Simulation summary

PBE predicts that Sn₈CuAu [C222] ((001)-plane biaxial strain: -0.5%) (remark: doubtful) has a strain normal to the (001) plane of 0.416 %.

When VC (Fm-3m) is measured, the volume is 9.14 Å³/atom (diffraction). LAK gives VC [P6₃/mmc] a volume of 11 Å³/atom.

Experiment gives unstrained ZnSe (F-43m) a band gap of 2.82 eV. HSE06@PBE predicts that ZnSe [F4̄3m] (cell parameters taken from ZnS) has a computed smallest direct gap of 2.894 eV.

HSE06 gives ordered AlTe₀.₅Se₀.₅ [P6̄m2] ([112̄0]–[0001] shear strain: +1.5%) a computed smallest direct gap of 2.033 eV.

r2SCAN gives ordered Ge₀.₁Si₀.₉ [I4̄m2] (remark: doubtful: it includes the strain energy of another functional's geometry) an energy of formation of 0.0 eV/atom.

PBEsol gives ordered In₀.₅GaAl₀.₅S₃ [Cm] a mean distance from the S site to its first shell of neighbours of 2.433 Å.

SevenNet-0 (machine-learned potential) predicts that TaNbHfN3 [Amm2] has a bulk modulus of 292 GPa.

PBE predicts that In2Ga2Sb3P [R3m] (+3% uniaxial strain along [11-20]) has a uniaxial stress, positive in tension of 1.534 GPa.

HSE06 gives SrRa₂P₂O₈ [R3̄m] a computed band gap of 7.1 eV.

MACE-MPA-0 (machine-learned potential) predicts that NiCo₃Fe₄ [P4/mmm] (+0.5% [110] uniaxial strain) has a volume of 12 Å³/atom.

PBE predicts that Co₄WTi [F4̄3m] has a volume of 12 Å³/atom.

Measurements on Fe0.5Pd0.5 (alloy, Fm-3m) find a saturation moment per atom of 1.586 μB. PBE gives PdFe [Pm3̄m] (remark: not the ground state) a net moment of 1.7 μB/atom.